First-principles data

Compound & Symmetry & System & experiment & Theory & Remark & Result \\
\hline
chromium diantimonide & Fdd2 & -3% biaxial strain in the (010) plane & unstrained CrSb2 (I4/mcm): saturation moment per atom = 0.4 μB (saturation moment) & r²SCAN & - & net spin moment 0.00 μ_B/atom \\
ZnCdO$_{2}$ & P3m1 & +1.5% biaxial strain in the (10-10) plane & - & revPBE+D3 & doubtful: the gap is so narrow that the bands may be crossed or inverted & theoretical E$_{g}$ (direct) 0.140 eV \\
kochkarite (Bi$_{4}$PbTe$_{7}$) & - & +1.6% uniaxial strain along [11-20] & - & GFN1-xTB (tight binding) & - & cell volume per atom 30.3 Å³/atom \\
Au3AgIn & P3m1 & +1% biaxial strain in the (0001) plane & - & DFT-LDA & - & cell volume per atom 19.5 Å³/atom \\
Fe4MnNi2 & R-3m & - & - & PET-OMat-S (machine-learned potential) & - & E$_{form}$ 0.10 eV/atom \\
Pt$_{3}$Ti$_{2}$Se$_{10}$ & P$\bar{3}$m1 & +2.4% biaxial strain in the (0001) plane, other dimensions held & - & GFN1-xTB (tight binding) & - & N(E) within ~0.4 eV of E$_{F}$ 0.831 states/eV per atom; strain-induced change in total energy 8.542 meV atom⁻¹; average in-plane stress (σ$_{xx}$ + σ$_{yy}$)/2 (tensile > 0) 3.053 GPa \\
W2SeTe3 & Pm & - & - & DFT-LDA & - & N(E) within ~0.4 eV of E$_{F}$ 0.279 states/eV per atom \\
Cu3PBi & Pmm2 & - & - & GGA-PBE & - & cell volume per atom 18.6 Å³/atom \\